{"compound": "Pt2S8SnTa", "space_group": "P2/m", "method": "rev-vdW-DF2", "calculated VBM–CBM gap [eV]": 0.00}
{"compound": "GaSeTeTl", "space_group": "C2", "system": "[100]–[010] shear strain: +2.25%", "method": "PBE0@PBE", "remark": "doubtful: the k-points may have missed a band edge, or a crossing of bands", "calculated VBM–CBM gap [eV]": 1.23}
{"compound": "Au3CuSn4", "space_group": "C2/m", "system": "biaxial ε∥ = +2%, (001) plane", "method": "DFT (r2SCAN)", "calculated VBM–CBM gap [eV]": 0.00}
{"compound": "BiSbSe3", "space_group": "R3m", "system": "at 2 gigapascals", "method": "DFT-PBEsol", "remark": "doubtful: the gap is so narrow that the bands may be crossed or inverted", "calculated VBM–CBM gap [eV]": 0.02}
{"compound": "GaInO3", "space_group": "R3c", "system": "[1-100]–[11-20] shear strain: +1.8%", "lab value": "unstrained GaInO3 (β-Ga2O3 type, C2/m): band gap = 3.3 eV (approximate)", "method": "DFT-PBEsol", "calculated VBM–CBM gap [eV]": 1.66}
{"compound": "Cr2K3LiO8", "space_group": "P-3m1", "method": "DFT (r2SCAN)", "calculated VBM–CBM gap [eV]": 3.16}
{"compound": "O4TaV", "space_group": "I41md", "system": "biaxially strained by +2% in the (001) plane, cell otherwise fixed", "method": "DFT (LDA)", "calculated VBM–CBM gap [eV]": 0.00}
{"compound": "ordered Sc0.5Al0.5N", "space_group": "Pna21", "method": "hybrid DFT (HSE06)", "calculated VBM–CBM gap [eV]": 4.41}
{"compound": "C5WZr4", "space_group": "R-3m", "system": "biaxial ε∥ = +2%, (0001) plane", "method": "LDA (VWN)", "calculated VBM–CBM gap [eV]": 0.00}
{"compound": "CCl4Pb4", "space_group": "I4/mmm", "method": "DFT (r2SCAN)", "calculated VBM–CBM gap [eV]": 0.00}
{"compound": "CsI3Pb", "space_group": "Pm-3m", "system": "in the CsPbBr3 lattice", "method": "HSE06+D3(BJ)", "calculated VBM–CBM gap [eV]": 1.22}
{"compound": "RbBe2BO3F2", "space_group": "R32", "system": "-3% uniaxial strain along [0001]", "lab value": "unstrained RbBe2BO3F2 (R32): optical gap = 8.18 eV (UV absorption edge)", "method": "HSE06@PBE", "calculated VBM–CBM gap [eV]": 8.09}
{"compound": "NaLiSe", "space_group": "F-43m", "system": "-2.25% biaxial strain in the (001) plane", "method": "PBE0@PBE", "calculated VBM–CBM gap [eV]": 4.12}
{"compound": "NaO2Sb", "space_group": "P4mm", "system": "biaxial ε∥ = +2%, (110) plane", "method": "HSE06@PBE", "calculated VBM–CBM gap [eV]": 1.60}
{"compound": "ordered ZnS0.5Se0.5", "space_group": "P3m1", "method": "GW (G₀W₀@PBE)", "calculated VBM–CBM gap [eV]": 2.83}
{"compound": "ordered Cr3Ga0.5Al0.5", "space_group": "Pm-3", "method": "DFT (LDA)", "calculated VBM–CBM gap [eV]": 0.00}
{"compound": "Al2CO", "space_group": "P-6m2", "method": "GW (G₀W₀@PBE)", "calculated VBM–CBM gap [eV]": 3.27}
{"compound": "Li2MgSb", "space_group": "P63/mmc", "method": "DFT-PBE", "calculated VBM–CBM gap [eV]": 0.00}
{"compound": "MgZn2-type Al2Hf", "system": "biaxial ε∥ = -1.6%, (0001) plane", "method": "DFT-PBE", "calculated VBM–CBM gap [eV]": 0.00}
{"compound": "HfO6Pb2Ti", "space_group": "R3m", "method": "GLLB-SC", "calculated VBM–CBM gap [eV]": 4.31}
{"compound": "Rh2NiCu2Al5", "space_group": "C2/m", "system": "+1.6% uniaxial strain along [010]", "method": "RPBE", "calculated VBM–CBM gap [eV]": 0.00}
{"compound": "MgZnO2", "space_group": "R3m", "lab value": "Mg0.5Zn0.5O (alloy): band gap = 4.5 eV (film)", "method": "r²SCAN+D3(BJ)", "calculated VBM–CBM gap [eV]": 2.13}
{"compound": "Lu2O3", "space_group": "R3m", "lab value": "Lu2O3 (cubic, Ia-3): band gap = 5.8 eV", "method": "DFT (r2SCAN)", "calculated VBM–CBM gap [eV]": 3.20}
{"compound": "4H-SZn", "system": "biaxial ε∥ = -0.8%, (0001) plane", "lab value": "unstrained SZn (4H, P63mc): band gap = 3.85 eV", "method": "HSE06@PBE", "calculated VBM–CBM gap [eV]": 3.21}
{"compound": "BrGe2P", "system": "freestanding sheet, biaxially strained in plane by -1.2%", "method": "hybrid DFT (HSE06)", "calculated VBM–CBM gap [eV]": 1.68}
{"compound": "Bi2WO6", "space_group": "Aea2", "method": "DFT (LDA)", "calculated VBM–CBM gap [eV]": 1.72}
{"compound": "GeO4Ti", "space_group": "Cmmm", "system": "at 7.5 gigapascals", "method": "DFT-PBEsol", "calculated VBM–CBM gap [eV]": 1.26}
{"compound": "ordered Ta0.5Nb0.5N", "space_group": "Imm2", "method": "DFT (r2SCAN)", "calculated VBM–CBM gap [eV]": 0.57}
{"compound": "PdSbSc", "space_group": "F-43m", "system": "in the ScNiSb lattice", "lab value": "unstrained PdSbSc (F-43m): band gap = 0.23 eV", "method": "GW (G₀W₀@PBE)", "calculated VBM–CBM gap [eV]": 0.54}
{"compound": "WGeSi", "space_group": "I4mm", "system": "+2.25% biaxial strain in the (100) plane", "method": "DFT-PBE", "calculated VBM–CBM gap [eV]": 0.00}
{"compound": "Cr2Hf", "space_group": "P63/mmc", "method": "WC", "calculated VBM–CBM gap [eV]": 0.00}
{"compound": "Ga2InN3", "space_group": "I-4m2", "system": "biaxial ε∥ = -1%, (001) plane", "method": "GW (G₀W₀@PBE)", "calculated VBM–CBM gap [eV]": 1.46}